Calculated properties

Within r²SCAN, TiTaMo2O6 (R3) (remark: doubtful: a missing or small moment may come from starting with too little spin, or none) is found to have a density of 7.906 g/cm³, a mean distance to the nearest neighbour of 2.049 Å, a lattice constant a of 4.848 Å, a lattice constant c of 16.00 Å and a mean distance from the Ta site to its 6 nearest neighbours of 2.106 Å.

HfMnGaC (P-6m2) was studied in MACE-MPA-0 (machine-learned potential), where its bulk modulus equals 118 GPa.

Within GGA-PBEsol, Nb1 O12 Rb4 Ta3 (Im-3m, #229) is found to have a computed smallest direct gap of 1.932 eV.

Within PET-OMat-S (machine-learned potential), Ca1 Fe1 Pd1 Si2 (I-4m2, #119) is found to have a shear modulus (Hill average) of 64.41 GPa, a Young's modulus (Hill average) of 160.4 GPa, an elastic constant C11 of 181.2 GPa, an elastic constant C12 of 59.18 GPa, an elastic constant C13 of 71.45 GPa and an elastic constant C33 of 179.1 GPa.

Within HSE12s, Mg4CdSnS6 (P2/m) is found to have a computed band gap of 1.21 eV.

Within r2SCAN+SOC, Cr3Ga (Pm-3n) is found to have a density of states within about 0.2 eV of the Fermi level of 0.672 states/eV per atom.

Within HSE, Br2 Cl4 K1 Mg1 Sb1 (C2, #5) is found to have a volume of 32.0 Å³ per atom.

rutile SnO2 (P4_2/mnm, #136) (+0.8% strain applied along the [110] axis) was studied in r²SCAN, where its volume equals 12.2 Å³ per atom. In the lab, unstrained SnO2 (P42/mnm) shows a volume of 11.92 Å³/atom (diffraction).

Cu1 Fe1 Sb1 (P4/nmm, #129) was studied in PET-OMat-S (machine-learned potential), where its formation energy equals 0.04 eV per atom.

Within GGA-PBEsol, Li7 Rh1 (Fm-3m, #225) (remark: doubtful) is found to have a volume of 15.2 Å³ per atom.

Cs1 O4 Os1 Rb1 (I-4, #82) was studied in BLYP, where its formation energy equals -1.67 eV per atom.

C5 Fe1 Se5 (C2/c, #15) was studied in rVV10, where its mean electron effective mass equals 2.81 electron masses.